At the r2SCAN level, a two-dimensional structure of TiNiCdTe4 shows a calculated bandgap energy of 0.0 eV.
At the PBEsol0 level, Ni2GeO4 in Fd-3m (+1.5% biaxial strain in the (001) plane, other dimensions held) shows a calculated bandgap energy of 4.2 eV.
At the LDA level, Al3Cu3Ni2 in P-6m2, #187 (on the lattice of Pt2Cu3Al3) shows a calculated bandgap energy of 0.0 eV.
According to LDA, Y3C2Br in P-3m1 (+0.75% biaxial strain in the (0001) plane) (remark: doubtful: the gap is so narrow that the bands may be crossed or inverted) has a calculated bandgap energy of 0.1 eV.
At the GW (G0W0 from PBE) level, AlScO3 in R-3, #148 shows a calculated bandgap energy of 7.2 eV.
At the PBE level, Ga4Sb3Bi in P-43m, #215 (+2.4% biaxial strain in the (001) plane) shows a calculated bandgap energy of 0.0 eV.
At the HSE06@PBE level, Zr3Si3N8 in P-6, #174 shows a calculated bandgap energy of 3.3 eV.
According to HSE06@PBE, alpha-Si3N4 in P31c, #159 (+1.2% uniaxial strain along [0001]) has a calculated bandgap energy of 6.2 eV. In the lab, unstrained Si3N4 (P31c) shows an optical gap of 5.6 eV (powder, diffuse reflectance edge).
At the GW (G0W0 from PBE) level, SrPbZrTiO6 in Pmm2 shows a calculated bandgap energy of 4.2 eV.
According to PBEsol, AlPt in P4/mmm, #123 (on the lattice of PtFe) has a calculated bandgap energy of 0.0 eV. Experimentally, unstrained AlPt (cubic chiral B20 (FeSi type), P213) has a band gap of 0 eV (metallic, no gap).
According to HSE06@PBE, smithsonite (ZnCO3) in R-3c, #167 has a calculated bandgap energy of 5.9 eV.
According to HSE06@PBE, ordered Ge2.5Si0.5N4 in Pm, #6 (-1% uniaxial strain along [010]) has a calculated bandgap energy of 4.0 eV.
According to B3LYP, ZnSnS2 in R-3m, #166 has a calculated bandgap energy of 2.0 eV.
At the PBE level, Zr4CN3 in Cmmm, #65 (+1% uniaxial strain along [001]) shows a calculated bandgap energy of 0.0 eV.
At the HSE06 level, Al2GaInSc2N6 in C2, #5 (C2 order with 71% unlike pairs) shows a calculated bandgap energy of 3.1 eV.
At the HSEsol level, Cd5ZnTe6 in P31m, #157 (-2% biaxial strain in the (0001) plane) shows a calculated bandgap energy of 1.4 eV.
At the HSE06@PBE level, SnGeSi2O8 in P3 (+2.4% biaxial strain in the (0001) plane) shows a calculated bandgap energy of 5.3 eV.
At the HSE06 level, ordered Hf0.5Ti0.5Se2 in Pc, #7 shows a calculated bandgap energy of 1.0 eV.
According to HSE06, BiSbTe3 in R3m, #160 (-2.25% biaxial strain in the (0001) plane) has a calculated bandgap energy of 0.4 eV.
According to PBE, tridymite-type AlPO4 in P6_3mc, #186 (+1.2% biaxial strain in the (0001) plane) has a calculated bandgap energy of 5.2 eV. Experimentally, unstrained AlPO4 (phase not stated) has an optical gap of 8.1 eV.
At the PBE+D3(BJ) level, AlAuH4 in Cmmm, #65 shows a calculated bandgap energy of 0.0 eV.
At the LDA+U level, TiSiO4 in F-43m shows a calculated bandgap energy of 4.2 eV.
At the r²SCAN+D4 level, MgNaSb in P4/nmm, #129 (on the lattice of NaMgBi) shows a calculated bandgap energy of 1.5 eV.
At the PBE level, ordered Sn0.25Si0.75O2 in R3m, #160 (at 7.5 GPa) shows a calculated bandgap energy of 3.4 eV.